First-principles data

With r2SCAN meta-GGA, we obtain for rhombohedral InTi2N (No. 166) a mean atomic volume of 14.3 Å3/atom.

Calculations on hexagonal WTiCAs (No. 186) with HSE12+SOC yield a DOS within ~0.2 eV of E_F of 0.304 states/eV per atom.

Calculations on hexagonal GaN (sheared by +4.5% between the [0001] and [1-100] axes) with PBEsol+D3 yield a strain energy of 6.535 meV/atom and a shear stress τ of 4.119 GPa.

With DFT (PBEsol), we obtain for orthorhombic InCa2PN4 (No. 31) a hole conductivity effective mass (directional harmonic mean) of 2.134 m0.

With LC-ωPBE, we obtain for orthorhombic Ga2SeTe2 (No. 44) (+3% (001) biaxial strain) a calculated E_g of 6.27 eV. In the lab, unstrained Ga2SeTe2 (defect zincblende with ordered vacancy planes, F-43m) shows a band gap of 1.22 eV (optical transmission and reflectance).

Calculations on rhombohedral InTiSeS (No. 160) with PBEsol+DMFT yield a calculated E_g of 0.00 eV.

Calculations on triclinic ordered MgAgGaSe0.5S2.5 (No. 1) with r2SCAN+D3(BJ) yield a formation energy from the elements of -0.97 eV per atom.

Calculations on monoclinic ordered Ca2Mg0.5Zn0.5PAs (No. 8) with optB88-vdW yield a calculated E_g of 1.23 eV.

With DFT (PBEsol), we obtain for cubic ordered Ba0.5Sr0.5FeO3 (No. 225) a DOS within ~0.4 eV of E_F of 0.244 states/eV per atom, an electron spin polarization in an energy window around E_F of -27.95 %, a G_VRH of 101.7 GPa, a Hill Young's modulus E_H of 252.8 GPa, a frequency of the highest optical mode at Γ in the computed cell of 516.3 cm^-1 and a largest local magnetic moment (spin contribution) of 2.743 μB.

With DFT (PBEsol), we obtain for trigonal AlRu2 (No. 164) (at the lattice parameters of Cu2Al) a DOS within ~0.2 eV of E_F of 0.713 states/eV per atom, an electron spin polarization in an energy window around E_F of 3.17 % and a largest local magnetic moment (spin contribution) of 1.077 μB.

Calculations on orthorhombic In2TiY2 (No. 71) (at the lattice parameters of Y2ScIn2) with DFT (PBEsol) yield a DOS within ~0.2 eV of E_F of 0.976 states/eV per atom, an electron spin polarization in an energy window around E_F of 20.53 %, a largest local magnetic moment (spin contribution) of 1.147 μB, an orientationally averaged unscreened plasma frequency of 2.104 eV and a product of resistivity and electron mean free path, averaged over directions of 29.64 10⁻¹⁶ Ω m².

Calculations on tetragonal SnInRh2 (No. 123) with DFT (PBEsol) yield a lowest ω_opt(Γ) (< 0 if imaginary) of 107.5 cm^-1, a basal-plane ρ_e-ph at room temperature of 27.04 μΩ cm, a phonon-limited resistivity along the c axis at room temperature of 14.32 μΩ cm, an electron-phonon coupling strength λ of 0.550 and an electronic mean free path ℓ at room temperature of 6.700 nm.

Calculations on tetragonal Ga2MoTi3 (No. 123) with DFT (PBEsol) yield a lowest ω_opt(Γ) (< 0 if imaginary) of 106.2 cm^-1.

Calculations on beta-Zn2P2O7 with PET-OMat-S (machine-learned potential) yield a mean atomic volume of 11.2 Å3/atom. Experimentally, Zn2P2O7 (C2/c) has a volume of 10.96 Å³/atom (diffraction).

With r2SCAN+SOC, we obtain for hexagonal ZrWGe2 (No. 187) a mean atomic volume of 17.5 Å3/atom.

Calculations on TiSTe (P-3m1) with r2SCAN+rVV10 yield a mean atomic volume of 22.9 Å3/atom.

Calculations on Cd2HgMgS4 (R3m) with DFT (PBEsol) yield a hole conductivity effective mass (directional harmonic mean) of 0.275 m0.

Calculations on tetragonal AgRhMg4 (No. 123) with MACE-MPA-0 (machine-learned potential) yield a lowest ω_opt(Γ) (< 0 if imaginary) of 73.73 cm^-1.

Calculations on SnSi3 (Cm) with DFT (PBEsol) yield a mean atomic volume of 23.3 Å3/atom.

Calculations on AlNbO4 (Cmmm) with MACE-MPA-0 (machine-learned potential) yield a Θ_D (elastic) of 687.4 K.

Calculations on orthorhombic Al2ZrZn3Ir6 (No. 71) (-0.75% (100) biaxial strain) with DFT (PBEsol) (remark: without LO-TO splitting) yield a highest optical phonon frequency at Γ of 345 cm^-1.

Calculations on tetragonal TlRbCs2Cl4 (No. 139) ([001] axis strained uniaxially by -2%) with HSE06 hybrid DFT yield a calculated E_g of 4.96 eV.

With DFT (PBEsol), we obtain for monoclinic Bi2InSc6S3 (No. 12) a lowest ω_opt(Γ) (< 0 if imaginary) of 41.62 cm^-1.

With DFT (PBEsol), we obtain for B2Al4Sb5As (P3m1) a lowest ω_opt(Γ) (< 0 if imaginary) of 34.21 cm^-1.

Calculations on tetragonal Al2Pt2La (No. 123) with r2SCAN meta-GGA yield a DOS within ~0.2 eV of E_F of 0.588 states/eV per atom, an orientationally averaged unscreened plasma frequency of 5.883 eV, a Drude ħω_p (ab-plane component) of 6.749 eV, an intraband plasma energy for polarisation parallel to the c axis of 3.569 eV, a product of resistivity and electron mean free path, averaged over directions of 9.941 10⁻¹⁶ Ω m² and a basal-plane resistivity scaling figure of merit (ρ_0λ) of 7.736 10⁻¹⁶ Ω m².

Calculations on cubic VSi2 (No. 225) with DFT-LDA (remark: doubtful: it includes the strain energy of another functional's geometry) yield a formation energy from the elements of 0.20 eV per atom. Measurements on VSi2 (P6222) find a formation enthalpy of -125.52 kJ/mol (298 K).

With HSE06 hybrid DFT, we obtain for thortveitite-type Y2Si2O7 (+0.75% (100) biaxial strain) a calculated minimum vertical band gap of 6.586 eV.

Calculations on NaCl-type InSe (+1.5% (001) biaxial strain) with PET-OMAD-S (machine-learned potential) yield a mean atomic volume of 25.0 Å3/atom.

With PET-OMat-S (machine-learned potential), we obtain for tetragonal AlZrSc (No. 107) (remark: without LO-TO splitting) a highest optical phonon frequency at Γ of 286 cm^-1.

Calculations on hexagonal GaTe ([1-100] axis strained uniaxially by -1.2%) with r2SCAN+D3(BJ) yield a lowest ω_opt(Γ) (< 0 if imaginary) of 16.12 cm^-1.

With r2SCAN+D3(BJ)-ATM, we obtain for trigonal Al2GaIn3N6 (No. 156) (+1.2% (0001) biaxial strain) a mean atomic volume of 13.2 Å3/atom.

With vdW-DF-cx, we obtain for trigonal MgGeSe2 (No. 164) a calculated minimum vertical band gap of 0.964 eV.